Simulation summary

MACE-MPA-0 (machine-learned potential) gives SrCuSb in No. 187 a volume of 27.0 Å³/atom.
PET-OMat-S (machine-learned potential) gives HfZr2Au3Ag3Zn3 in Imm2 a volume of 17.9 Å³/atom.
PET-OMAD-S (machine-learned potential) gives LaAlO3 in No. 74 a volume of 11.0 Å³/atom. As measured, LaAlO3 (Pm-3m) has a volume of 11.11 Å³/atom (diffraction).
HSE gives Sr2InSi in Amm2 a volume of 32.1 Å³/atom.
r2SCAN+rVV10 predicts that Ta2VMnCo2 in No. 12 (remark: doubtful) has a volume of 13.3 Å³/atom.
r²SCAN predicts that ordered In0.25Al0.75P0.25Sb0.75 in No. 160 (-3% uniaxial strain parallel to [11-20]) has a volume of 28.0 Å³/atom.
r²SCAN gives L10 VIr in P4/mmm (+0.5% biaxial strain in the (100) plane) a volume of 13.7 Å³/atom. Measurements on unstrained VIr (P4/mmm) find a volume of 13.79 Å³/atom (diffraction).
GGA-PBEsol gives Hf2MnRh in No. 123 (+1.6% uniaxial strain parallel to [110]) a volume of 16.0 Å³/atom.
GGA-PBEsol predicts that KNbS2 in No. 187 has a volume of 19.5 Å³/atom. When KNbS2 (P63/mmc) is measured, the volume is 19.65 Å³/atom (diffraction).
CHGNet 0.3.0 (machine-learned potential) predicts that Ag3AlGa2O6 in No. 12 (-1% uniaxial strain parallel to [001]) has a volume of 12.1 Å³/atom.
SG4 predicts that RbTaF6 in Fm-3m (-1% uniaxial strain along [001]) has a volume of 26.4 Å³/atom.
GGA-PBEsol predicts that CsRbZnTe in No. 119 (remark: doubtful: two programs disagree under PBEsol) has a volume of 39.8 Å³/atom.
r2SCAN+SOC predicts that HfSi7 in No. 225 has a volume of 14.7 Å³/atom.
rev-vdW-DF2 predicts that TaMoIr2 in No. 119 has a volume of 15.4 Å³/atom.
HSE predicts that argutite (GeO2) has a volume of 9.3 Å³/atom. In experiments on GeO2 (P42/mnm), the volume is 9.22 Å³/atom (diffraction).
TPSS predicts that CsAcSe2 in No. 194 has a volume of 39.1 Å³/atom.
SevenNet-0 (machine-learned potential) predicts that ScAg3As2O8 in No. 12 (at a pressure of 4 GPa) has a volume of 13.4 Å³/atom.
r²SCAN gives ordered In0.2Al0.8N in No. 44 ((001) biaxial strain, ε = -3%) a volume of 11.0 Å³/atom.
PET-OMAD-S (machine-learned potential) gives NaBiSe2 in No. 160 a volume of 27.0 Å³/atom.
PET-OMat-S (machine-learned potential) predicts that ordered YW0.5Mo0.5 in No. 99 has a volume of 23.2 Å³/atom.
PET-MAD-S 1.6 (machine-learned potential) gives Au2CdSiTe4 in No. 121 a volume of 30.8 Å³/atom.
DFT-LDA gives CaCu2Sn in No. 123 a volume of 17.8 Å³/atom.
rVV10 gives In2AlAs2N in Imm2 a volume of 22.4 Å³/atom.
TPSS gives ordered Ba0.25Ca0.75O in No. 65 a volume of 15.9 Å³/atom.